compound, space group, system, functional, result, expt.
C3 Si5, "Pm, #6", uniaxially strained by +1% along [100], DFT (r2SCAN), unit cell dimension a 5.792 Å; unit-cell parameter b 3.170 Å; c 5.894 Å; crystal density 2.864 g/cm³; mean nearest-neighbour distance 1.845 Å; shortest center-to-vertex distance in the Si coordination polyhedron 1.847 Å, -
MoSn2, P6222, -1.6% biaxial strain in the (0001) plane, DFT (PBEsol), unit cell dimension a 5.095 Å; c 7.489 Å; crystal density 9.863 g/cm³; mean nearest-neighbour distance 2.893 Å; shortest center-to-vertex distance in the Sn coordination polyhedron 2.893 Å; longest Sn bond length in the first coordination shell 2.980 Å, -
Au3 In2 Sn1, "C2/m, #12", -, DFT (PBE), unit cell dimension a 8.847 Å; unit-cell parameter b 5.248 Å; c 5.945 Å; crystal density 11.30 g/cm³; mean nearest-neighbour distance 2.875 Å; β angle of the conventional unit cell 90.14 deg, -
RbTiV2O7, P2/c, -, PBE+U, unit cell dimension a 8.611 Å; unit-cell parameter b 4.957 Å; c 7.115 Å; β angle of the conventional unit cell 101.0 deg, -
Zn5S4Se, R3m, at 6 GPa, DFT (PBEsol), unit cell dimension a 3.738 Å; c 45.97 Å; crystal density 4.784 g/cm³; mean nearest-neighbour distance 2.279 Å, -
δ′-NbN, -, -, DFT (PBEsol), unit cell dimension a 2.958 Å; c 5.504 Å; crystal density 8.516 g/cm³; mean nearest-neighbour distance 2.193 Å; shortest center-to-vertex distance in the N coordination polyhedron 2.193 Å; longest N bond length in the first coordination shell 2.193 Å, "a = 2.965, c = 5.535 Å (δ', hexagonal); NbN (δ, cubic, B1 (rock-salt), Fm-3m): density = 8.47 g/cm³ (calculated from X-ray lattice constants)"
Hf1 N2 Zr1, "P4/mmm, #123", uniaxially strained by -1% along [110], DFT (PBE), unit cell dimension a 3.216 Å; c 4.572 Å; crystal density 10.45 g/cm³; mean nearest-neighbour distance 2.261 Å; shortest center-to-vertex distance in the N coordination polyhedron 2.261 Å; longest N bond length in the first coordination shell 2.288 Å, -
PtGe2, Pnnm, -1% biaxial strain in the (100) plane, DFT (PBE), unit cell dimension a 5.885 Å; unit-cell parameter b 6.219 Å; c 2.950 Å; crystal density 10.47 g/cm³; mean nearest-neighbour distance 2.523 Å; shortest center-to-vertex distance in the Pt coordination polyhedron 2.523 Å, "PtGe2 (Pnnm): a = 5.779, b = 6.197, c = 2.914 Å (diffraction, on the paper's own axes)"